Calculated properties

CuMg2Ba in Cmcm, no. 63 by DFT (r2SCAN) -> average volume per atom 27.8 Å³ per atom
half-Heusler SnInLi by DFT (r2SCAN) -> average volume per atom 25.3 Å³ per atom; vs measured: volume = 24.80 Å³/atom (diffraction)
EuCsAsS3 in P21/c, no. 14 by r2SCAN+rVV10 -> average volume per atom 27.7 Å³ per atom; vs measured: volume = 27.98 Å³/atom (100 K, diffraction)
Nb2SrO6 in C2/c, no. 15 by hybrid DFT (HSE06) -> average volume per atom 12.9 Å³ per atom; vs measured: Nb2SrO6 (P21/c): volume = 13.18 Å³/atom (diffraction)
HfIn12Zn11Ag12Se36 in P1, no. 1 by r2SCAN+rVV10 -> average volume per atom 25.9 Å³ per atom
SnMn7Ba16O32 in C2/m, no. 12 by r2SCAN+U -> average volume per atom 14.9 Å³ per atom
Nb4Ti8Ge8H in Pm, no. 6, spin-unpolarized by DFT (r2SCAN) -> average volume per atom 15.5 Å³ per atom
Ga2Cu9Y in I41/amd, no. 141 by DFT (r2SCAN) -> average volume per atom 13.6 Å³ per atom
In2BaTe4 in Cccm, no. 66 by r2SCAN+rVV10 -> average volume per atom 37.9 Å³ per atom
ZnK2S2 in Ibam, no. 72 by r2SCAN+rVV10 -> average volume per atom 25.6 Å³ per atom
AlZn2AgSe4 in I-42m, no. 121 by hybrid DFT (HSE06) -> average volume per atom 23.9 Å³ per atom
Th2SiCl2 in P-3m1, no. 164 by r2SCAN+D4 -> average volume per atom 28.4 Å³ per atom
ReIn15Se16S8 in P1, no. 1 by r2SCAN+rVV10 -> average volume per atom 32.7 Å³ per atom
melilite-type ZnBa2Ge2OS6 by DFT (r2SCAN) -> average volume per atom 25.1 Å³ per atom; vs measured: volume = 24.96 Å³/atom (diffraction)
Bi16La16O47S in P1, no. 1 by B3LYP -> average volume per atom 20.4 Å³ per atom
Au2CdGeTe2S2 in C2, no. 5 by r2SCAN+rVV10 -> average volume per atom 26.1 Å³ per atom
K2AuP in Cmcm by DFT (r2SCAN) -> average volume per atom 28.0 Å³ per atom; vs measured: volume = 27.90 Å³/atom (diffraction)
BaSi in Cmcm, no. 63 by r2SCAN+rVV10 -> average volume per atom 31.1 Å³ per atom; vs measured: volume = 30.97 Å³/atom (diffraction)
Sn8Be7CaSb16 in I-4, no. 82 by HSEsol -> average volume per atom 28.4 Å³ per atom
Hf4CaN6 in Cmcm, no. 63 by hybrid DFT (HSE06) -> average volume per atom 12.7 Å³ per atom
PdSe in P42/m by r2SCANh -> average volume per atom 19.9 Å³ per atom; vs measured: PdSe (P42/mbc): volume = 19.50 Å³/atom (153 K, diffraction)
chalcopyrite AgGaSe2 in I-42d by HSE06+D3 -> average volume per atom 24.0 Å³ per atom; vs measured: volume = 24.42 Å³/atom (diffraction)
In2ScS4 in R-3m, no. 166 by r2SCAN+rVV10 -> average volume per atom 24.0 Å³ per atom
Zn5TeSe4 in I-4m2 by r2SCAN+rVV10 -> average volume per atom 23.5 Å³ per atom